Compound  Symmetry  System  experimental value  Theory  Remark  Result
ScIn₂GaN₄  Cm  -  -  DFT-LDA  -  atomic volume 13.8 Å³/atom
CuCr4VS8  F-43m  +1.5% biaxial strain in the (001) plane  -  GGA-PBE  not the ground state  calculated density 3.834 g/cm3; mean nearest-neighbor separation 2.336 angstrom; d_min(Cr–first shell) 2.370 angstrom; longest Cr bond length in the first coordination shell 2.463 angstrom; out-of-plane strain ε⊥ for the (001) orientation -1.536 %
Co₂NiAg  F-43m  at 10 GPa  -  GGA-PBE  -  atomic volume 12.1 Å³/atom
hafnium germanate (HfGeO₄)  P321  at 0.5 GPa  -  SCAN  -  conduction-band effective mass 0.60 mₑ
ScSi₂NbO₈  I-4m2  -  -  GGA-PBE  -  conduction-band effective mass 2.05 mₑ
ZrNbN₂  P-3m1  -  -  GGA-PBEsol  -  calculated density 7.725 g/cm3; mean nearest-neighbor separation 2.243 angstrom; unit cell dimension a 3.013 angstrom; cell length c 5.799 angstrom; ⟨dNN⟩ (Nb site, 6-fold coordination) 2.220 angstrom
Ti2RuFeO6  R3  -  -  GGA-PBEsol  -  atomic volume 9.6 Å³/atom
Ti2NbN3  P-3m1  on the lattice of Zr2NbN3  -  GGA-PBE  -  density of states within about 0.2 eV of the Fermi energy 0.563 states/eV per atom
fluorite-type Al2Cu  Fm-3m  -  -  BLYP  -  density of states within about 0.2 eV of the Fermi energy 0.301 states/eV per atom; mean magnitude of the group velocity on the Fermi surface 11.14 10⁵ m/s
MgZnO₂  P3m1  -2% uniaxial strain along [0001]  MgZnO2 (alloy, P63mc): band gap 4.5 eV (film)  GGA-PBEsol  -  computed minimum direct band gap 1.575 eV
VReS₄  P-3m1  +0.5% biaxial strain in the (0001) plane  -  PBE+D3(BJ)  -  atomic volume 16.5 Å³/atom
CaSbCl  Fmmm  -  -  DFT-LDA  -  atomic volume 25.5 Å³/atom